First-principles data

triclinic NbLi<sub>4</sub>KO<sub>5</sub> [P-1], neutral antisite lithium on the niobium sublattice, supercell size: 44 atoms
functional: AM05
net spin magnetic moment per cell: 3.999 μ_B
highest spin moment of any atom: 0.697 μ_B

tetragonal Zn<sub>2</sub>CaGe<sub>2</sub> [P4/nmm]
functional: PET-OMAD-S (machine-learned potential)
G<sub>H</sub>: 18.32 GPa
E<sub>Hill</sub>: 50.37 GPa
elastic stiffness c11: 95.85 GPa
elastic stiffness c12: 54.92 GPa
elastic stiffness c13: 42.56 GPa
elastic stiffness c33: 132.8 GPa

Sr2Sc2CAs2 [P-6m2], neutral Sc vacancy (3-fold site), 28-atom cell
functional: r²SCAN
remark: doubtful: the cell, or its vacuum, may be too small for this result
N(E) within ~0.4 eV of E<sub>F</sub>: 0.400 states/eV per atom

SnSiGeC [Imm2]
functional: PBEsol
remark: doubtful: it includes the strain energy of another functional's geometry
enthalpy of mixing ΔH<sub>mix</sub> from the Imm2 end members SnSiGe<sub>2</sub> and SnSiC<sub>2</sub>: -35.95 meV/atom

indium(II) telluride, neutral indium-site vacancy in a sheet, supercell size: 36 atoms
functional: PBEsol
vacuum work function: 5.29 eV

ordered Al0.5In0.25Ga0.25Te0.25Se0.75 [Cm, #8]
functional: PET-OMAD-S+D3(BJ) (machine-learned potential)
compression modulus: 35 GPa

TiSi2-type titanium digermanide(010), 8.5 Å thick
functional: PBE
vacuum work function: 4.51 eV

bcc quicksilver
functional: PBE
volume per atom: 28.5 Å^3/atom
lab value: Hg (P21/c): volume = 45.13 Å³/atom (diffraction)

NaNO2 [Imm2], C substituting for N, 25% C
functional: r²SCAN
remark: doubtful
lattice constant a: 3.466 Å

monoclinic Mo<sub>2</sub>SSe<sub>3</sub> [P2/m], 2D sheet, layer number N = 1
functional: PET-OMat-S+D3(BJ) (machine-learned potential)
enthalpy of formation: -0.66 eV atom⁻¹

SrPbTiSnO6 [R3m]
functional: PBE
remark: doubtful
orientationally averaged effective hole mass (harmonic average): 1.353 mₑ

R8 germanium
functional: r²SCAN
N(E) within ~0.4 eV of E<sub>F</sub>: 0.092 states/eV per atom